Calculated properties

| Compound | Symmetry | System | Method | Result | lab value |
|---|---|---|---|---|---|
| BiAsTeSe$_2$ | #160 | - | r2SCAN+rVV10 | Debye mean of the sound speeds 1.92 km/s; highest sound speed in any direction 3.81 km/s; lowest sound speed in any direction 1.45 km/s; acoustic impedance of a polycrystal 21.0 MRayl; least lattice thermal conductivity at 300 K by Cahill's model 0.40 W/(m K) | - |
| AgMgGaSe$_3$ | #20 | carriers: holes | HSE06 with spin-orbit coupling where it matters, at 300 K | density-of-states mass of the holes in HSE06 1.11 mₑ | - |
| Ca2MnPd7P3 | I-4m2 | - | DFT (r2SCAN) | shear modulus 45 GPa; Young's modulus 120 GPa | - |
| BaGe$_2$O$_5$ | #64 | H$_{i}$ | r2SCAN, against HSE06's band edges | formation energy of interstitial H⁺ at the valence-band top, from H2 gas -2.41 eV | - |
| LaMg$_4$In$_2$ | #136 | - | DFT (r2SCAN) | volume 25 Å³ per atom | - |
| Sm$_2$Si$_2$O$_7$ | #14 | - | a search for hops corrected in HSE06 (with a learned potential, which alone relaxed some or all structures) | migration barrier for interstitial H along the easiest path, by HSE06 1.138 eV | - |
| LaScSi$_3$ | #63 | - | r2SCAN+rVV10 | formation energy -0.7 eV per atom | - |
| Sr$_2$PdAl$_2$ | #15 | (111)-oriented surface | DFT (r2SCAN) | work function 2.8 eV | - |
| TiTa$_2$C$_3$ | #71 | - | DFT (PBEsol) | density 11.62 g/cm³; energy above competing phases -3 meV/atom; states at Fermi level 0.30 per eV per atom | - |
| LaPd4P2 | P42/mnm | (211) surface | DFT (r2SCAN) | adsorption energy of H by r2SCAN -0.43 eV; adsorption energy of S by r2SCAN -1.275 eV; adsorption energy of H less that of S by r2SCAN 0.84 eV | - |
| rock-salt ScSe | #225 | - | DFT (r2SCAN) | volume 20 Å³ per atom | volume 20.09 Å³/atom (diffraction) |
| Ca$_2$RuSi$_2$ | #71 | - | DFT (r2SCAN) | volume 20 Å³ per atom | - |
| InGaAl2O6 | Pna2_1, No. 33 | - | DFT (r2SCAN) | formation energy -2.6 eV per atom | - |
| Hf$_6$CN$_2$ | #136 | - | DFT (r2SCAN) | shear modulus 99 GPa; Young's modulus 254 GPa | - |
| rock-salt NaBr | #225 | - | r2SCAN+rVV10 | calculated band gap 5.0 eV | band gap 7.1 eV |
| Sm$_2$Ru$_5$Ga$_9$ | #139 | (101)-oriented surface | DFT (r2SCAN) | surface energy 1.7 J/m² | - |
| LaHfPd$_6$ | #123 | - | DFT (r2SCAN) | formation energy -0.8 eV per atom | - |
| NaCl-type GaN | - | - | the study of doping limits (r2SCAN+rVV10, against HSE06's band edges) | n-type doping limit below the conduction-band bottom -0.21 eV; p-type doping limit above the valence-band top 0.90 eV | - |
| pyrite-type PtBi$_2$ | #205 | H$_{i}$ | DFT (r2SCAN) | binding energy of one added H atom -0.50 eV; volume that one added H atom takes up 5.8 Å³; change of the cell's net moment with one H atom added 0.00 μB | - |
| RbBiClF$_3$ | #61 | - | DFT (r2SCAN) | density 5.31 g/cm³; energy above competing phases 26 meV/atom; cohesive energy 3.63 eV/atom | - |
| Rh$_2$HfSi | #63 | - | DFT (r2SCAN) | magnetic moment 0.0 μB per atom | - |
| alpha-PbO | P4/nmm | - | optB86b-vdW | mean surface energy of the equilibrium shape 0.33 J/m²; share of the equilibrium shape on its main form of face 58 %; flatness of the equilibrium shape 2.69; elongation of the equilibrium shape 1; sphericity of the equilibrium shape 0.75; formation energy of a 5 nm particle -1.124 eV per atom | - |
| CdSnAsP | #24 | H$_{i}$ | the study of a defect in HSE06 (with r2SCAN+rVV10's lattice and size correction) | formation energy of interstitial H⁺ at the valence-band top, from H2 gas, by HSE06 0.61 eV | - |
| Ta2Pd3Se8 | Pbam | - | hybrid DFT (HSE06) | calculated band gap 1.1 eV | - |